Simulation summary

crystal, symmetry, case, theory, remark, result, experiment
cubic GaSb, -, +1.5% uniaxial strain along [111], DFT-LDA, -, lattice parameter along the a axis 6.063 Å; density ρ 5.707 g/cm3; mean nearest-neighbour (NN) spacing 2.621 Å; shortest Sb nearest-neighbour distance 2.621 Å; largest Sb–ligand distance in the first coordination shell 2.639 Å; mean lateral strain ε_lat -0.281 %, "unstrained GaSb (F-43m): a = 6.095 Å (298 K); unstrained GaSb (zincblende, F-43m): density = 5.62 g/cm³"
rhombohedral NaAg4Sb2, "R-3m, rhombohedral", -, GGA-PBEsol, -, cell volume per atom 21.9 Å3/atom, -
tetragonal HfZrSi2O8, "I-4m2, tetragonal", at 12 GPa, MACE-MPA-0 (machine-learned potential), without LO-TO splitting, highest phonon wavenumber at q = 0 (without LO–TO splitting) 1030 cm⁻¹, "HfZrSi2O8 (alloy, I41/amd) at ambient pressure: highest zone-centre phonon = 1014 cm⁻¹ (Raman spectroscopy)"
tetragonal AgIn2Sn2, "I4/mmm, tetragonal", -, PET-OMAD-S (machine-learned potential), without LO-TO splitting, highest phonon wavenumber at q = 0 (without LO–TO splitting) 113 cm⁻¹, -
CrSiTe3, -, "2D slab, +2% biaxial strain in its plane", GGA-PBE, -, VBM depth below vacuum 5.22 eV, -
Mg5S3Se2, R3m, -, r²SCAN, -, calculated minimum vertical band gap 3.407 eV, -
monoclinic HfPtSe4, "P2/m, monoclinic", +2% biaxial strain in the (100) plane, PBE+D3(BJ), -, largest Se–ligand distance in the first coordination shell 2.685 Å; strain perpendicular to the (100) plane -2.028 %, -
Ge8Si7C, Cm, at 6 GPa, MACE-MPA-0 (machine-learned potential), -, cell volume per atom 19.1 Å3/atom, -
Sn2GeAl5, P3m1, -, optB88-vdW, -, "near-Fermi-level density of states (DOS, window half-width ≈ 0.2 eV) 0.409 states/eV per atom", -
orthorhombic BaCa2P2, "Cmc21, orthorhombic", -, GGA-PBEsol, -, harmonic mean of the directional hole effective masses 0.518 m_e, -
LaYCuO4, Aem2, +2.4% biaxial strain in the (010) plane, GGA-PBE, -, largest La–ligand distance in the first coordination shell 2.982 Å; strain perpendicular to the (010) plane -2.069 %, -
trigonal GeSi3, "P3m1, trigonal", +2% biaxial strain in the (10-10) plane, GW (G₀W₀@PBE), -, calculated energy gap 0.59 eV, -
orthorhombic Cd6SeTe5, "Cmmm, orthorhombic", -, PET-MAD-S 1.6 (machine-learned potential), without LO-TO splitting, highest phonon wavenumber at q = 0 (without LO–TO splitting) 140 cm⁻¹, -
T-La2CuO4, "I4/mmm, tetragonal", -, r²SCAN, -, "near-Fermi-level density of states (DOS, window half-width ≈ 0.2 eV) 0.155 states/eV per atom", -
tetragonal Ca4AsI5, "I4/mmm, tetragonal", -, PET-OMAD-S+D3(BJ) (machine-learned potential), -, E_form -1.73 eV per atom, -
trigonal GeSc3SbS7, "P3m1, trigonal", -, DFT-LDA, -, calculated minimum vertical band gap 1.227 eV, -
HfTiVN3, C2/m, -, GGA-PBE, -, E_form -1.47 eV per atom, -
tetragonal NaLaPb2O6, "P4/mmm, tetragonal", -, r²SCAN, -, E_form -1.70 eV per atom, -
tetragonal Sr2TiRuO6, "I4/m, tetragonal", -, GGA-PBE, doubtful, cell volume per atom 12.4 Å3/atom, -
monoclinic Ta2Nb4AsP5, "Cm, monoclinic", -1% uniaxial strain along [001], PET-MAD-S 1.6 (machine-learned potential), -, cell volume per atom 16.1 Å3/atom, -
monoclinic Ag6GeWS8, "Pm, monoclinic", -, PET-OMat-S (machine-learned potential), -, lowest Γ-point phonon frequency excluding acoustic modes (imaginary reported as negative) 18.57 cm⁻¹, -
tetragonal HfSi5N8, "I-4, tetragonal", -, GGA-PBEsol, -, density ρ 4.882 g/cm3; mean nearest-neighbour (NN) spacing 1.758 Å; lattice parameter along the a axis 6.673 Å; unit cell dimension c 6.585 Å; avg. NN distance at the Hf site (4 neighbors) 1.982 Å, -
monoclinic Ta4Nb2N3, "Cm, monoclinic", +1% biaxial strain in the (001) plane, GGA-PBE, -, "near-Fermi-level density of states (DOS, window half-width ≈ 0.2 eV) 0.377 states/eV per atom", -
tetragonal SrRu2As2, "I4/mmm, tetragonal", "-3% uniaxial strain along [100], other dimensions held", WC, -, "near-Fermi-level density of states (DOS, window half-width ≈ 0.2 eV) 0.373 states/eV per atom", -
Zn2SeTe, P3m1, "-1.5% biaxial strain in the (11-20) plane, other dimensions held", Stillinger-Weber (force field), without LO-TO splitting, highest phonon wavenumber at q = 0 (without LO–TO splitting) 324 cm⁻¹, -
trigonal In2SSe2, "P3m1, trigonal", -, PBE+D3(BJ), without LO-TO splitting, highest phonon wavenumber at q = 0 (without LO–TO splitting) 261 cm⁻¹, -
triclinic FeC2N2S2, "P-1, triclinic", -, rVV10, -, E_form 0.06 eV per atom, -
monoclinic TaNS, "P21/c, monoclinic", -, r²SCAN, -, cell volume per atom 13.6 Å3/atom, -
chalcopyrite ZnGeP2, "I-42d, tetragonal", -, SevenNet-l3i5 (machine-learned potential), -, cell volume per atom 20.5 Å3/atom, volume = 20.05 Å³/atom (diffraction)
RbPbI2Br, P4/mmm, at 1 GPa, GGA-PBEsol, -, relative change in volume ΔV/V_0 -4.701 %, -
hexagonal BN, "P-6m2, hexagonal", +3% biaxial strain in the (0001) plane, rev-vdW-DF2, -, strain perpendicular to the (0001) plane 0.047 %, -
rhombohedral PdIr, "R-3m, rhombohedral", -2.4% biaxial strain in the (0001) plane, GGA-PBE, -, cell volume per atom 14.3 Å3/atom, -